DFT-r2SCAN gives monoclinic Ni₈AlGe₂ (No. 12) a volume of 11.3 Å3/atom. DFT-r2SCAN predicts that monoclinic Mg₃Co₂In₇ (No. 15) has a volume of 21.3 Å3/atom. r²SCAN+U gives monoclinic LiCrV₂O₇ (No. 5) a volume of 11.7 Å3/atom. r²SCAN+U gives orthorhombic RbNaCu₂F₆ (No. 47) a volume of 13.0 Å3/atom. DFT-r2SCAN gives tetragonal LaPtSi₃ (No. 107) a volume of 18.4 Å3/atom. DFT-r2SCAN predicts that monoclinic NaSi (No. 15) has a volume of 23.7 Å3/atom. In the lab, it shows a volume of 24.23 Å³/atom (293 K, diffraction). r²SCAN+U predicts that monoclinic Ag₂CuPuO₆ (No. 12) has a volume of 13.2 Å3/atom. DFT-r2SCAN predicts that trigonal LiTbCu₂P₂ (No. 164) has a volume of 15.0 Å3/atom. r²SCAN+rVV10 gives orthorhombic CsBeScSe₃ (No. 63) a volume of 26.2 Å3/atom. DFT-r2SCAN predicts that cubic Ba₄Pt₃ (No. 220) has a volume of 32.3 Å3/atom. DFT-r2SCAN predicts that tetragonal Y₃Mg₂Ag (No. 123) has a volume of 26.3 Å3/atom. DFT-r2SCAN gives KPbPO4 (Pnma) a volume of 15.1 Å3/atom. r²SCAN+rVV10 gives LiIn4Cl5 (I4/m) a volume of 26.1 Å3/atom. DFT-r2SCAN gives tetragonal VFe₂Zn (No. 123) a volume of 12.5 Å3/atom. r²SCAN+rVV10 predicts that orthorhombic ZrSe₃ (No. 63) has a volume of 24.5 Å3/atom. As measured, ZrSe3 (P21/m) has a volume of 23.89 Å³/atom (diffraction). r²SCAN+rVV10 gives C14H15N3S (P-1) a volume of 9.5 Å3/atom.